Simulation summary

compound  symmetry  system  method  remark  calculated smallest direct gap [eV]  measured
S1 Se2 Zn3  #119  (100) surface plane, 3.9 Å thin film  HISS+SOC  -  3.866  -
RuPSe  P21/c  -  HSE  -  1.494  -
ordered Ga0.4Al0.6As  #8  -  r2SCAN+D3(BJ)  -  1.990  -
Bi1 Cu1 S3 Sr1  #11  (010) surface plane, 7.9 Å thin film  GGA-PBEsol  -  1.202  -
Br1 Cs1 Hg1 I2  #11  (010) surface plane, 16.8 Å thin film  HSE  -  3.346  -
Bi1 Li1 Sn3 Te5  -  thin film exposing the (11-20) face, around 9 Å in thickness, indices relative to the ordered structure's axes  HSE  -  0.983  -
Au1 Sb3 Sn4  #31  (010) surface plane, 8.0 Å thin film  HSE  -  0.769  -
Ga1 In1 Te3  #5  (100) surface plane, 6.4 Å thin film  HISS+SOC  -  1.305  -
orthorhombic BVO  -  (010) surface plane, 11.9 Å thin film  HISS  -  4.547  -
SnTeS4  P2/m  sheet, 1 layer  HSE12s  -  1.608  -
Cd4ZnSe5  R3m  (11-20) surface, 8.5 Å film  r²SCAN  -  1.868  -
B2 Ga3 N1 P4  #160  (11-20) surface plane, 6.9 Å thin film  r2SCAN+SOC  -  1.333  -
Pb1 Se2 Sn1  #129  (100) surface plane, 8.5 Å thin film  r²SCAN  -  1.018  -
Al1 Ga3 N6 Sc2  #65  (010) surface plane, 6.4 Å thin film  sX-LDA  -  0.806  -
Fr4OCl2  I4/mmm  (100) surface, 14.5 Å film  GGA-PBEsol  -  0.400  -
Pb7 S5 Se2  #2  (110) surface plane, 8.2 Å thin film  r²SCAN  -  1.470  -
Sr5S4Se  C2/m  (100) surface, 18.4 Å film  HSEsol  -  1.724  -
Be1 C1 N2  #122  (110) surface plane, 10.9 Å thin film  HSE  -  5.804  -
Cs1 K1 Na2 Te2  #164  (11-20) surface plane, 10.7 Å thin film  HSE  -  2.464  -
Bi1 Li1 Sr1  #62  (100) surface plane, 8.1 Å thin film  r2SCAN+D4  doubtful: the cells may differ in a second way, such as a distortion that only some of them made, so their differences needn't come from the stated change  0.663  -
Bi1 Lu1 O4  #13  -  GGA-PBEsol  -  0.509  -
Ca1 Mg2 S3  #71  (010) surface plane, 5.4 Å thin film  HISS  -  4.667  -
Hg4 Mg1 Se1 Te4  #44  (010) surface plane, 9.1 Å thin film  HSE  doubtful: the cells may differ in a second way, such as a distortion that only some of them made, so their differences needn't come from the stated change  1.280  -
calcium zinc oxysulfide  #186  -  r2SCAN+D3(BJ)-ATM  -  3.320  optical gap 4.5 eV (the peak of the host exciton's band, not its onset, at 10 K, by luminescence excitation spectroscopy, on a powder)
CdPbO3  R-3  (0001) surface, 10.0 Å film  HSE  -  1.809  -
vanadyl molybdate  #8  (010) surface plane, 7.4 Å thin film  GGA-PBEsol  -  0.207  bulk VMoO5 (P4/n): band gap 1.6 eV (photoacoustic spectroscopy)
MgSn4Te5  R-3m  -  HSE03  -  0.328  -
NaMg2AlS4  I-42m  (100) surface, 12.0 Å film  HISS  -  3.602  -
strontium peroxide  #63  (100) surface plane, 7.7 Å thin film  HSE12  -  4.380  -
Nb1 O5 Ta1  #11  (010) surface plane, 9.6 Å thin film  GGA-PBEsol  -  2.096  -
Hf3Zr2Se10  C2/m  sheet, 1 layer  HSE06+D3  -  1.262  -
Al1 Au1 S2  #84  (101) surface plane, 8.3 Å thin film  WC  -  2.609  -